First-principles data

DFT (r2SCAN) run on Cu21Mn3Si3O12(PO4)5 (space group P1) finished: modulus of rigidity = 23 GPa, E = 62 GPa
r2SCAN+U run on LaBi8Fe7(BO3)16 (space group P-1) finished: formation energy from the elements = -2.20 eV/atom
DFT-PBEsol run on Sc2BeAs (scandium beryllium arsenide) (space group #59) finished: modulus of rigidity = 37 GPa, E = 95 GPa
the Hubbard-I limit (on PBEsol, with multiplets scaled to measurement) run on Ce4Si3 (cerium silicide) (space group #220) finished: f-ion oxidation state (Hubbard-I) = 3, Hubbard-I charge-transfer energy ΔCT (filled bands → f shell) = 4.0 eV
DFT (r2SCAN) run on NaTi9S16 (space group P-3m1) finished: bulk elastic modulus = 39 GPa
r2SCANh run on Ba2BiInO6 (barium bismuth indium oxide) (space group #225) finished: average volume per atom = 15.0 Å³ per atom
r2SCAN+rVV10 run on ordered Ga0.5Al0.5Sb (space group #122) finished: calculated band gap = 1.09 eV
the study of adsorption in HSE06+D4 (starting from r2SCAN's structures) run on Bi2CuSbO4(TeO3)2 (space group P-1), (010) surface, slab: large finished: E_ads of CO (HSE06+D4) = -1.03 eV
r2SCAN+D4 run on Bi2Se2S (space group #62) finished: bulk elastic modulus = 28 GPa
hybrid DFT (HSE06) run on Li10Mg2O7 (lithium magnesium oxide) (space group #12) finished: calculated Eg^dir = 5.85 eV, ρ_calc = 2.20 g/cc, energy relative to competing phases = 53 meV atom⁻¹
HSEsol run on RbThZrP3 (rubidium thorium zirconium phosphide) (space group #11) finished: calculated band gap = 0.60 eV
DFT (r2SCAN) run on Ti2TaAu2B4 (titanium tantalum gold boride) (space group #11) finished: bulk elastic modulus = 206 GPa
DFT (r2SCAN) run on VMnCo2 (space group Fm-3m) finished: bulk elastic modulus = 189 GPa
r2SCAN+U run on Ga5Cr3O12 (gallium chromium oxide) (space group #11), (0 1 2) surface finished: E_surf = 1.98 J/m2
DFT (r2SCAN) run on NaCoTiO4 (sodium cobalt titanium oxide) (space group #11) finished: formation energy from the elements = -2.33 eV/atom
r2SCAN+rVV10 run on Sn2(OH)Cl2F3 (space group #1) finished: ρ_calc = 4.12 g/cc, energy relative to competing phases = 18 meV atom⁻¹, cohesion energy = 3.82 eV/atom
DFT (r2SCAN) run on Sc4ThGeN3 (space group #63) finished: formation energy from the elements = -1.66 eV/atom
DFT (r2SCAN) run on koechlinite (Bi2MoO6) finished: modulus of rigidity = 46 GPa, E = 103 GPa
G0W0 from r2SCAN, before the exciton run on AlSbO4 (space group #109) finished: calculated G0W0 band gap without excitonic effects = 4.42 eV
DFT (r2SCAN) run on Ti2Cr2ZnSi7 (titanium chromium zinc silicide) (space group #15) finished: largest site-resolved magnetic moment = 1.39 Bohr magnetons, magnetization = 0.00 T, magnitude of the spin polarisation P at the Fermi energy = 0.00 %, energy gain of the FM state over the most stable alternative spin configuration = -10 meV per magnetic atom
DFT (r2SCAN) run on Ca4Sc3Ir2O4 (calcium scandium iridium oxide) (space group #139), (0 0 1) surface finished: E_surf = 0.55 J/m2
DFT (r2SCAN) run on Pb2RuIrO7 (space group Imma), neutral O vacancy finished: total magnetic moment difference (cell with one vacancy minus perfect cell) = 0.00 Bohr magnetons
vdW-DF3-opt2 run on Ga(NH2)F2 (space group #9) finished: formation energy from the elements = -1.49 eV/atom
optB86b-vdW run on HfTiTe (space group P4/nmm), (001) surface finished: E_vac − EF = 4.06 eV
r2SCAN+U run on VSiO(PO4)2 (space group #130) finished: theoretical specific capacity for lithium insertion = 92 mAh/g
DFT (r2SCAN) run on Mo3GaSi5 (molybdenum gallium silicide) (space group #43) finished: modulus of rigidity = 131 GPa, E = 324 GPa
DFT (r2SCAN) run on GaNb7O12 (gallium niobium oxide) (space group #2) finished: ρ_calc = 5.68 g/cc, energy relative to competing phases = 39 meV atom⁻¹, cohesion energy = 6.62 eV/atom
DFT-PBEsol run on Nb29N49 (space group Cm) finished: formation energy from the elements = -0.87 eV/atom
DFT (r2SCAN) run on CuGaHfS4 (copper gallium hafnium sulfide) (space group #91) finished: average volume per atom = 19.2 Å³ per atom
DD-RSH-CAM with spin-orbit coupling run on SrBAsO5 (space group #144) finished: calculated band gap = 8.22 eV
the study of a defect (r2SCAN, against HSE06's band edges) run on Ba4Sr4Ca4H5F19 (space group P-42m), Na on Ca's site finished: dopant formation energy at mid-gap = 1.50 eV
DFT (r2SCAN) run on lambda-PrBO3 finished: modulus of rigidity = 57 GPa, E = 147 GPa